DFT results

tetragonal RhCo3Ni2Ga6 (space group I4/mmm, #139), +1.5% equibiaxial strain in (110); DFT (PBEsol); density of states within about 0.4 eV of the Fermi level 0.583 states/eV per atom; spin polarisation near the Fermi level -4.86 %; largest spin moment on one atom 0.460 μB; energy relative to the unstrained cell 2.830 meV/atom; mean in-plane stress, positive in tension 2.317 GPa
tetragonal Nb8Pb (space group I4/mmm, #139); DFT (PBEsol); bulk modulus 166 GPa
monoclinic NaTiSe4 (space group P21/c, #14), +2% equibiaxial strain in (010); HSE06 hybrid DFT; volume 25.8 Å³/atom [measured: unstrained NaTiSe4 (P21/c): volume 23.86 Å³/atom (diffraction)]
Ge2SiC (space group R-3m), at 0.5 GPa; rev-vdW-DF2; volume 18.1 Å³/atom